| Formula | Space group | Case | lab value | Functional | Volume [Å³/atom] |
|---|---|---|---|---|---|
| MgTiIrZn | F-43m, No. 216 | - | - | r2SCAN | 15.1 |
| ScPt5P | P4/mmm, No. 123 | - | - | PET-OMat-S (machine-learned potential) | 15.8 |
| SrMgAu2Al2 | P-3m1, No. 164 | - | - | PBEsol | 21.3 |
| Sr2PdO3 | Immm, No. 71 | - | volume 15.05 Å³/atom (diffraction) | PBEsol | 14.7 |
| LaCoAl5 | P4/mmm, No. 123 | pressure: 1.5 GPa | - | AM05 | 17.8 |
| Sb2Se2Te | R-3m, No. 166 | - | Sb2Se2Te (R3m): volume 28.79 Å³/atom (diffraction) | LDA | 27.1 |
| CaNiCu2 | R3m | - | - | vdW-DF-cx | 17.1 |
| ScZrRhCu | F-43m | - | - | TM | 17.0 |